Task: estimate the revPBE result for MgMnSe2 (Cm).
Answer: magnetization M 1.25 μB/atom

Q: What does GGA-PBE give for Ti2MoFe (P2/m)?
A: The magnetization M is 0.09 μB/atom.

Task: estimate the DFT-LDA result for MnCo3 (P63/mmc) (remark: doubtful).
Answer: magnetization M 0.04 μB/atom
As measured, Co0.75Mn0.25 (alloy, Fm-3m) has a saturation moment per atom of 0.5 μB (magnetisation).

Task: estimate the SCAN result for LiV2O4 (Fd-3m) (-3% uniaxial strain along [001]).
Answer: magnetization M 0.43 μB/atom

Task: estimate the GGA-PBE result for RhNi2Zn2C2 (Pbam).
Answer: magnetization M 0.00 μB/atom

Q: What does GGA-PBE give for LuCo4As2 (Pmn21)?
A: The magnetization M is 0.00 μB/atom.

Q: What does GGA-PBEsol give for ordered W0.5Mo0.5Co3 (P-6m2)?
A: The magnetization M is 0.21 μB/atom.

Q: What does GGA-PBE give for SrNiCd (Pnma)?
A: The magnetization M is 0.00 μB/atom.